Computed values

crystal	symmetry	case	measured	method	remark	result
Bi1 In4 Sb2 Se1	No. 121	-	-	GAM	-	atomic volume 39.8 Å³/atom
CrFe4Pd	F-43m	-	-	rVV10	doubtful	density of electronic states g(E) within roughly 0.2 eV on either side of the Fermi level 0.783 states/eV per atom; spin polarisation in the vicinity of the Fermi level -10.30 %; maximum site-projected spin moment 2.580 μ_B
LiAuTe	F-43m	-	-	DFT-LDA	-	formation energy -0.58 eV atom⁻¹
Br6 Ca1 La1 Na1	No. 143	-	-	WC	-	atomic volume 27.2 Å³/atom
Pt3 S2	No. 155	-	-	hybrid DFT (HSE06)	-	formation energy -0.08 eV atom⁻¹
Cd2 Se3 Zn1	No. 36	-	Cd2 Se3 Zn1 (alloy, P63mc): band gap 1.99 eV (295 K, photoluminescence)	GW (G0W0@r2SCAN)	-	computed electronic band gap 1.76 eV
Pb1 S4 Sn2 Zn1	No. 8	-1.5% biaxial strain in the (100) plane	-	DFT (PBEsol)	-	lowest q = 0 optical phonon frequency ν_opt (minus sign if imaginary) 49.66 cm⁻¹
α-krypton difluoride	-	at 2 GPa	-	SevenNet-0+D3(BJ) (machine-learned potential)	-	atomic volume 17.5 Å³/atom
ZrNi2Si2	I4/mmm	-	-	rSCAN	-	density of electronic states g(E) within roughly 0.2 eV on either side of the Fermi level 0.543 states/eV per atom
CaTiIr	P4/nmm	-	-	DFT-LDA	-	formation energy -0.54 eV atom⁻¹
B3 N2 P1	No. 119	+4.5% uniaxial strain along [100]	-	GW (G0W0@PBE)	-	computed electronic band gap 2.00 eV
Ni2In-type MnCoGe	-	-	-	DFT-LDA	-	lowest q = 0 optical phonon frequency ν_opt (minus sign if imaginary) 103.2 cm⁻¹
Ge1 Hf1 O8 Si2	No. 35	-	-	DFT (PBEsol)	-	bulk elastic modulus 248 GPa
Hf1 S8 Sn3	No. 166	-	-	DFT (r2SCAN)	-	atomic volume 23.6 Å³/atom
H6 K1 Rh1 Sr1	No. 216	-	-	r2SCAN+D3(BJ)-ATM	-	atomic volume 12.6 Å³/atom
BeCd2Zn2Se5	Imm2	-	-	DFT (PBEsol)	doubtful	static dielectric constant κ 10.5
wurtzite BP	P63mc	-	-	hybrid DFT (HSE06)	doubtful: it includes the strain energy of another functional's geometry	energy difference ΔE with respect to the zincblende phase 12.50 meV/atom
Hf1 Si2 Ta1 W2	No. 42	-	-	DFT (PBEsol)	-	bulk elastic modulus 232 GPa
Ag1 Au6 Li1	No. 65	-	-	hybrid DFT (HSE06)	-	atomic volume 17.1 Å³/atom
2H-aluminum phosphide	-	-0.8% biaxial strain in the (0001) plane	-	DFT (PBEsol)	without LO-TO splitting	highest Γ-point phonon frequency 441 cm⁻¹
Ge1 S4 Si1	No. 4	-	-	SevenNet-l3i5+D3(BJ) (machine-learned potential)	-	G_H 10.83 GPa; aggregate Young's modulus Y (VRH) 27.09 GPa; maximum zone-centre vibrational frequency of the computational cell 534.9 cm⁻¹; mixing energy relative to SiS2 and GeS2 in the P21/c structure 4.679 meV/atom; ν_VRH 0.251
HgNi	Pm-3m	on the lattice of AuNi	-	DFT (PBEsol)	-	density of electronic states g(E) within roughly 0.2 eV on either side of the Fermi level 0.546 states/eV per atom; Fermi velocity averaged over the Fermi surface 6.031 10⁵ m/s; maximum site-projected spin moment 0.000 μ_B
Hf4N4At3Br	Fmm2	-	-	PET-MAD-S 1.6+D3(BJ) (machine-learned potential)	-	G_H 28.65 GPa; aggregate Young's modulus Y (VRH) 70.27 GPa; maximum zone-centre vibrational frequency of the computational cell 768.2 cm⁻¹; mixing energy relative to HfNAt and HfNBr in the Pmmn structure 5.597 meV/atom; ν_VRH 0.226
C1 N2 Nb3 Ta3	No. 156	-	-	LDA (VWN)	-	density of electronic states g(E) within roughly 0.2 eV on either side of the Fermi level 0.418 states/eV per atom